Simulation summary

wurtzite aluminum nitride by GW (G₀W₀@PBE) → calculated energy band gap 5.64 eV; vs measured: band gap = 6.2 eV (wurtzite, 298 K)
Cl2I2V [Cmmm, No. 65] by LDA (remark: doubtful: the gap is so narrow that the bands may be crossed or inverted) → calculated energy band gap 0.08 eV
ZrSiS [P4/nmm] by MACE-MPA-0 (machine-learned potential) → E_form -1.22 eV per atom
rutile-type vanadium(II) fluoride, (001) plane strained biaxially by +1% by MACE-MPA-0 (machine-learned potential) → lowest zone-center optical phonon frequency (negative if imaginary) 75.85 cm^-1
HZO [Pmmn, No. 59], -1% axial strain in the [100] direction by LDA (remark: doubtful) → hole effective mass (harmonic mean over directions) 1.143 m0
KSrCO3F [P-6m2] by PBE+D3(BJ)-ATM → volume per atom 16.3 Å³/atom; vs measured: volume = 16.07 Å³/atom (293 K, diffraction)
cobalt monogermanide [F-43m, No. 216] by r2SCAN+rVV10 (remark: doubtful: it includes the strain energy of another functional's geometry) → relative total energy (P213 phase taken as zero) 728.7 meV per atom
PZT 50/50 [Amm2, No. 38] by MACE-MPA-0 (machine-learned potential) (remark: without LO-TO splitting) → highest phonon wavenumber at q = 0 (without LO–TO splitting) 786 cm^-1
Cd2LiGe [F-43m] by PBE → lowest zone-center optical phonon frequency (negative if imaginary) 90.77 cm^-1
GeMg2O6Ti [R3, No. 146], -3% biaxial strain in (0001), no Poisson relaxation by LDA (remark: doubtful: the differences between the cells may be largely numerical noise or rounding) → effective mass of electrons 1.63 m0
Cu7NaO4 [C2/m, No. 12] by PBEsol → calculated minimum direct band gap 0.884 eV
chalcopyrite magnesium silicon nitride, +2% axial strain in the [110] direction by HSE06@PBE → calculated energy band gap 4.84 eV; vs measured: unstrained MgSiN2 (Pna21): band gap = 5.6 eV (X-ray emission and absorption)
GaPTa [P-62m, No. 189] by PBE → volume per atom 15.9 Å³/atom
BiCoZr [F-43m, No. 216], -0.5% axial strain in the [001] direction by r2SCAN0 → calculated minimum direct band gap 3.334 eV
O2SeV2 [I4/mmm, No. 139] by PBEsol → N(E) within ~0.2 eV of EF 0.488 states/eV per atom, spin polarisation in the vicinity of the Fermi level 50.10 %, largest atomic spin magnetic moment 1.733 μ_B
CdInS2Cl [P2/m] by PBE → hole effective mass (harmonic mean over directions) 1.033 m0